First-principles data

[SevenNet-l3i5 (machine-learned potential)] ThTc2Si2 (thorium technetium silicide) (space group I4/mmm), +1.6% biaxial strain parallel to (001): energy relative to the unstrained cell = 4.580 meV/atom, mean in-plane stress, positive in tension = 2.559 GPa
[DFT (r2SCAN)] AlTlCO (space group P63mc) (remark: without LO-TO splitting): highest zone-center phonon frequency = 755 cm-1
[rev-vdW-DF2] ordered W0.5Mo0.5STe (space group P3m1), at p = 6 GPa: lattice constant a = 3.284 Å, lattice constant c = 12.55 Å, density = 8.483 g/cm³, mean distance to the nearest neighbour = 2.508 Å, shortest distance from W to its first shell of neighbours = 2.415 Å, longest distance from W to its first shell of neighbours = 2.704 Å
[DFT-PBE] TaWCo4 intermetallic (space group F-43m), spin-unpolarized: volume = 12.4 Å³/atom
[DFT (LDA)] NaCl-type barium sulfide: shear modulus (Hill average) = 28.04 GPa, Young's modulus (Hill average) = 71.23 GPa, elastic constant C11 = 118.8 GPa, elastic constant C12 = 18.04 GPa, elastic constant C44 = 18.53 GPa
[PET-OMat-S (machine-learned potential)] WMo2 (space group P-3m1), +2.4% biaxial strain in the (0001) plane: lowest optical phonon at the zone centre (negative if imaginary) = 160.0 cm⁻¹
[SevenNet-l3i5 (machine-learned potential)] InAlO3 (indium aluminum oxide) (space group R32): volume = 10.9 Å³/atom
[hybrid DFT (HSE06)] SnFCl (space group P4/nmm): calculated smallest direct gap = 3.896 eV
[EAM (force field)] Ti4CoAl7 intermetallic (space group Imm2): lowest optical phonon at the zone centre (negative if imaginary) = 71.27 cm⁻¹
[WC] ordered W0.5Mo0.5N (space group Pmm2), under uniaxial strain of -1.5% in the [100] direction: density of states within about 0.2 eV of the Fermi level = 0.518 states/eV per atom, mean Fermi velocity = 5.436 10⁵ m/s
[DFT-PBE] Mg3CdZn2S6 (magnesium cadmium zinc sulfide) (space group Pm): volume = 22.6 Å³/atom
[DFT (r2SCAN)] 4H-SiC (space group P63mc), started as P63mc (form 1) (remark: without LO-TO splitting): highest zone-center phonon frequency = 929 cm-1; vs experimental value: SiC (3-layer polytype, F-43m): highest zone-centre phonon 795 cm⁻¹ (Raman)